* Na3NpO4(OH)2·2H2O [P21/c, no. 14]: r²SCAN mean atomic volume 10.5 Å^3/atom; vs experiment: volume 10.60 Å³/atom (100 K, diffraction)
* Y3Mg3Zn8 [Immm]: r²SCAN number of 4d electrons per yttrium atom in filled states 2.8, normalized first moment of the occupied Y 4d projected density of states about E_F -1.80 eV, number of 3d electrons per zinc atom in filled states 10, normalized first moment of the occupied Zn 3d projected density of states about E_F -7.37 eV
* Ba3Au4In7 [C2/m]: r²SCAN average Bader charge of Ba 1.25 e, average Bader charge of Au -1.12 e, average Bader charge of In 0.10 e
* Rh5Ir [Cmmm, no. 65]: r²SCAN interband part of Im ε(ω) at a photon energy of 0.5 eV 130, interband part of Im ε(ω) at a photon energy of 0.75 eV 71, interband part of Im ε(ω) at a photon energy of 1 eV 58, interband part of Im ε(ω) at a photon energy of 1.25 eV 52, interband part of Im ε(ω) at a photon energy of 1.5 eV 49, interband part of Im ε(ω) at a photon energy of 2 eV 33